| Formula | Space group | Theory | Remark | E_f [eV/atom] | measured |
|---|---|---|---|---|---|
| orthorhombic Al7N3As3Sb | Imm2 | DFT (r2SCAN) | - | -0.62 | - |
| CaAuMg3 | I4mm | SOGGA | - | -0.27 | - |
| hexagonal HfZrAsP | P-6m2 | RPA@r2SCAN | - | -1.34 | - |
| trigonal Pr2O2S | P-3m1 | DFT (PBEsol) | - | -3.14 | formation enthalpy = -1743 kJ/mol (powder, average of compiled experimental values) |
| monoclinic CaGeP2O8 | C2/c | DFT-LDA | doubtful: it includes the strain energy of another functional's geometry | -2.69 | - |
| tetragonal Ag2Hg2TiS4 | I-42m | TM | - | -0.24 | - |
| Zr2PtS6 | P-3m1 | DFT-LDA | doubtful: it includes the strain energy of another functional's geometry | -1.29 | - |
| Zn2GeO4 | I-42d | DFT (PBEsol) | - | -1.60 | - |
| InGa3P2As2 | P3m1 | hybrid DFT (HSE06) | doubtful: it includes the strain energy of another functional's geometry | -0.42 | - |
| BaLa2O4 | Cmcm | MACE-MPA-0 (machine-learned potential) | - | -3.30 | - |
| monoclinic SrZn2YTe4 | P2/m | hybrid DFT (HSE06) | - | -0.96 | - |
| monoclinic Li3SbO4 | C2/m | AM05 | - | -1.79 | - |
| rhombohedral Bi2Sn3Sb6 | R3m | hybrid DFT (HSE06) | doubtful: it includes the strain energy of another functional's geometry | 0.03 | - |
| tetragonal Ag3AuIn8 | I4/m | BEEF-vdW | doubtful: it includes the strain energy of another functional's geometry | -0.02 | - |
| triclinic V2WO8 | P1 | DFT-LDA | doubtful: it includes the strain energy of another functional's geometry | -2.51 | - |
| hexagonal Y3CuAg2Sn3 | P-62m | SCAN | doubtful: it includes the strain energy of another functional's geometry | -0.63 | - |
| ZnAl2C | R-3m | hybrid DFT (HSE06) | doubtful: it includes the strain energy of another functional's geometry | 0.08 | - |
| tetragonal MgPbZn2Se4 | I-42m | DFT (PBEsol) | - | -0.64 | - |
| PdCrTe4 | P2/m | DFT (r2SCAN) | doubtful: it includes the strain energy of another functional's geometry | -0.35 | - |
| orthorhombic MoPt3NiSi7 | Pmm2 | vdW-DF2 | doubtful: it includes the strain energy of another functional's geometry | 0.03 | - |
| half-Heusler HfPtPb | - | DFT (r2SCAN) | - | -0.80 | - |
| tetragonal IrPd5Si3 | I-4m2 | DFT-LDA | - | -0.68 | - |
| trigonal Nb3Ru3Ge2Si | P31m | rVV10 | doubtful: it includes the strain energy of another functional's geometry | -0.37 | - |
| hexagonal Ta6FeSb2 | P-62m | MACE-MPA-0 (machine-learned potential) | - | -0.03 | - |
| trigonal TiReSTe3 | P3m1 | rVV10 | - | -0.28 | - |
| monoclinic Sr2YScPd4Zn4 | C2/m | BLYP | doubtful: it includes the strain energy of another functional's geometry | -0.75 | - |
| trigonal SrSiVSbO8 | P3 | DFT (r2SCAN) | - | -2.36 | - |
| monoclinic BaLaBS4 | C2/m | DFT (PBEsol) | - | -1.61 | - |
| trigonal Pt2Ni | P-3m1 | hybrid DFT (HSE06) | doubtful: it includes the strain energy of another functional's geometry | -0.36 | - |
| orthorhombic Co4Ta2Si3Ge | Amm2 | hybrid DFT (HSE06) | - | -0.24 | - |
| AgGaOS | P21/c | DFT (PBEsol) | - | -0.92 | - |
| trigonal PbZn5Se4Te2 | P3m1 | DFT (PBEsol) | - | -0.47 | - |